First-principles data

With PBE, we obtain for In on the Ga site (site 1 of 3) in Ga<sub>3</sub>YN<sub>4</sub> (P3m1, trigonal) (1 out of 12) a computed widest gap near the Fermi level of 1.519 eV and a computed gap between filled and empty levels of 1.519 eV. With rev-vdW-DF2, we obtain for a two-dimensional crystal of 1T-ferrous chloride (3 ML) a cleavage energy of 0.25 J/m². With PBEsol, we obtain for Ag on the Mg site in MgCdSn<sub>2</sub>O<sub>6</sub> (R3, rhombohedral) (1 out of 4) a net spin moment of the cell of 1 μB and a largest spin moment on one atom of 0.402 μB. Calculations on LiBeAs (P4/nmm, tetragonal) with PBE yield a volume of 14.5 Å³ per atom. When LiBeAs (P4/nmm) is measured, the volume is 14.57 Å³/atom (diffraction). Calculations on the (001) surface of rock-salt CsCl (Fm-3m) (3.5 Å film) with LDA yield an ionization potential of 5.58 eV. In experiments on CsCl (Pm-3m), the ionisation energy is 7.71 eV (photoelectric threshold). Calculations on a sheet of WMoS4 with PBEsol yield an electron affinity of 4.04 eV. Calculations on the (110) surface of WNi4 (I4/m) (12.0 Å film) with vdW-DF (remark: doubtful: it includes the strain energy of another functional's geometry) yield a surface energy of 2.62 J/m². Calculations on neutral C at an interstitial site in Nb<sub>5</sub>Te<sub>4</sub> (I4/m, tetragonal) (27-site supercell) with PBE yield a density of states within about 0.4 eV of the Fermi level of 0.604 states/eV per atom. Calculations on the (100) surface of GeTe (Pnma) (6.0 Å film) with PBE yield an electron affinity of 3.35 eV. Measurements on GeTe (R3m) find an electron affinity of 4.2 eV (2e+20 carriers per cm³, from Al-Al2O3-GeTe junction, tunnelling). With PBE, we obtain for In<sub>4</sub>Al<sub>4</sub>As<sub>3</sub>PSb<sub>4</sub> (R3m, rhombohedral) a density of 4.614 g/cm³, a mean distance to the nearest neighbour of 2.557 Å, a lattice constant a of 8.753 Å, a lattice constant c of 21.32 Å, a mean distance from As to its 4 nearest neighbours of 2.634 Å and a mean distance from P to its 4 nearest neighbours of 2.572 Å. Calculations on W substituting for Ti (site 2 of 2) in Ti2AgAl5 (P2) (25% W) with PBEsol yield a lattice constant a of 4.873 Å, a lattice constant b of 5.553 Å, a lattice constant c of 4.983 Å, a mean distance from the doped site to its 12 nearest neighbours of 2.804 Å and a change in volume per atom of -1.003 %. Calculations on a (010)-cut slab of Fe<sub>3</sub>Co (t<sub>film</sub> ≈ 8 Å, surface ∥ parent {110}_cubic) with rVV10 yield a net magnetic moment of 2.37 μB per atom. Calculations on TiNbCo2 (P4/mmm) with WC yield a net magnetic moment of 0.63 μB per atom. Calculations on Zr<sub>2</sub>TiN<sub>3</sub> (P-3m1, trigonal) with PBE yield a density of states within about 0.4 eV of the Fermi level of 0.343 states/eV per atom. With r²SCAN+rVV10, we obtain for As on the Te site (site 2 of 2) in Cd<sub>5</sub>S<sub>2</sub>SeTe<sub>2</sub> (Cm, monoclinic) (1 out of 6) a computed gap between filled and empty levels of 0.000 eV. With HSE06@PBE, we obtain for the (11-20) surface of HgZnS2 (P3m1) (8.0 Å film) a computed smallest direct gap of 2.383 eV.